Within DFT (PBEsol), TiHf$_{3}$C$_{4}$ (space group No. 47) is found to have an elastic Debye temperature of 588.9 K.
Within DFT (PBEsol), ZnAgMg$_{2}$Ba (space group No. 107) (remark: without LO-TO splitting) is found to have a highest zone-center phonon of 223 cm⁻¹.
AgMgKTe$_{2}$ (space group No. 119) was studied in DFT (PBEsol), where its lowest optical phonon at the zone centre (negative if imaginary) equals 49.92 cm⁻¹, its mean electronic relative permittivity equals 6.588 and its long-wavelength refractive index (mean over directions) equals 2.567.
MgY2ScN (space group P4/mmm) was studied in HISS, where its lowest optical phonon at the zone centre (negative if imaginary) equals 118.5 cm⁻¹.
Within HSEsol, PdAg$_{5}$ (space group No. 189) (keeping the Ag$_{5}$In lattice) is found to have a density of states within about 0.2 eV of the Fermi level of 0.270 states/eV per atom.
Within TM, PNO (space group No. 145) is found to have a formation energy of -1.15 eV per atom. In the lab, PNO (alloy, I-42d) shows a formation enthalpy of -371.7 kJ/mol, or -1.284 eV/atom (298 K, high-temperature solution calorimetry in sodium molybdate melt).
Within PET-MAD-S 1.6 (machine-learned potential), orthorhombic Cu2GeSe3 (space group Imm2) (-0.5% biaxial strain in the (001) plane) is found to have an energy relative to the unstrained cell of 0.227 meV/atom and a mean in-plane stress, positive in tension of -0.337 GPa.
Cu$_{4}$PtTi (space group No. 216) (shear strain of +4.5% between the [110] and [001] directions) was studied in r2SCAN meta-GGA, where its density of states within about 0.2 eV of the Fermi level equals 0.350 states/eV per atom, its energy relative to the unstrained cell equals 5.382 meV/atom and its shear stress equals 3.230 GPa.
Ga$_{5}$P$_{2}$As$_{3}$ (space group No. 8) (P = 6 GPa) was studied in DFT (PBEsol), where its lowest optical phonon at the zone centre (negative if imaginary) equals 64.12 cm⁻¹.
Within optB86b-vdW, Pd$_{5}$MgTe (space group No. 123) is found to have a density of states within about 0.2 eV of the Fermi level of 0.271 states/eV per atom.
Within DFT (PBEsol), Cd6HfO8 (space group Fm-3m) (remark: without LO-TO splitting) is found to have a highest zone-center phonon of 582 cm⁻¹.
zinc-blende CdO (P = 9 GPa) was studied in r2SCAN meta-GGA, where its volume equals 15.4 Å³ per atom. Experimentally, CdO (Fm-3m) at ambient pressure has a volume of 12.95 Å³/atom (diffraction).
Sc$_{4}$N$_{3}$ (space group No. 139) was studied in r2SCAN meta-GGA, where its resistivity from phonons at 300 K (in the basal plane) equals 26.36 μΩ cm, its resistivity from phonons at 300 K (along c) equals 29.79 μΩ cm, its electron-phonon coupling constant λ equals 0.257 and its electrons' mean free path at 300 K equals 7.832 nm.
Within r2SCAN meta-GGA, Ca4Zn (space group I4/m) is found to have a lowest optical phonon at the zone centre (negative if imaginary) of 82.45 cm⁻¹.
Ru$_{2}$FeNb$_{9}$ (space group No. 12) was studied in HSE06 hybrid DFT, where its formation energy equals -0.12 eV per atom.
BaBe2Sb2 (space group I4/mmm) was studied in MACE-MPA-0 (machine-learned potential), where its bulk modulus equals 56 GPa.
Within PET-OMat-S (machine-learned potential), Nb$_{5}$TaSi$_{4}$ (space group No. 83) is found to have a transverse speed of sound in a polycrystal of 3.598 km/s and an elastic Debye temperature of 472.8 K.
Within HSE06 hybrid DFT, NaHSe (space group No. 11) is found to have a calculated band gap of 3.52 eV.
Ti2PtAl3 (space group R-3m) was studied in PET-OMat-S (machine-learned potential), where its lowest optical phonon at the zone centre (negative if imaginary) equals 87.18 cm⁻¹.
WV$_{6}$Ge (space group No. 200) was studied in GAM, where its formation energy equals -0.18 eV per atom.
Within DFT (PBEsol), AlZnNiZr (space group No. 187) is found to have an elastic constant C33 of 240.5 GPa, an elastic constant C44 of 72.10 GPa, a Poisson's ratio (Hill average) of 0.275, a longitudinal speed of sound in a polycrystal of 5.968 km/s, a transverse speed of sound in a polycrystal of 3.327 km/s and an elastic Debye temperature of 445.4 K.
Within MN15-L, AlGaBP$_{3}$ (space group No. 44) is found to have an electron effective mass of 0.36 electron masses.
Within rVV10, Re2SSeTe2 (space group P3m1) is found to have a lowest optical phonon at the zone centre (negative if imaginary) of 21.65 cm⁻¹.
In$_{2}$HgZnF$_{10}$ (space group No. 2) was studied in DD-r2SCANH, where its calculated band gap equals 7.01 eV.
SnZnCu$_{2}$S$_{2}$Te$_{2}$ (space group No. 42) (P = 2 GPa) was studied in DFT (PBEsol) (remark: without LO-TO splitting), where its highest zone-center phonon equals 297 cm⁻¹.
Co3N (space group P6322) (-2.25% biaxial strain in the (11-20) plane) was studied in HSE06 hybrid DFT (remark: doubtful: the cell isn't fully relaxed), where its density of states within about 0.2 eV of the Fermi level equals 0.276 states/eV per atom, its spin polarisation near the Fermi level equals -21.49 %, its largest spin moment on one atom equals 2.229 μB, its energy relative to the unstrained cell equals 26.50 meV/atom and its mean in-plane stress, positive in tension equals -3.145 GPa.
Within HISS, BaLa2O2 (space group I4/mmm) (on the lattice of BaY2O2) is found to have a lowest optical phonon at the zone centre (negative if imaginary) of -29.11 cm⁻¹.
Within PBEsol+DMFT, NiPt$_{2}$YB (space group No. 123) is found to have a largest lasting moment of a d shell in the paramagnet of 0.096 μB, a largest instantaneous moment of a d shell of 0.997 μB and a mass enhancement of the quasiparticles of 1.143.
TiNb2VN4 (space group Pmm2) was studied in mBEEF, where its density of states within about 0.2 eV of the Fermi level equals 0.418 states/eV per atom.
Within r2SCAN meta-GGA, In$_{2}$Zn$_{5}$S$_{8}$ (space group No. 119) is found to have a formation energy of -0.90 eV per atom.
Within r2SCAN+D3(BJ), AlGa$_{2}$In$_{2}$P$_{5}$ (space group No. 44) is found to have a formation energy of -0.49 eV per atom.
Within DFT-LDA, Zn3Cd2S2Te3 (space group Cm) (remark: doubtful: it includes the strain energy of another functional's geometry) is found to have a formation energy of -0.49 eV per atom.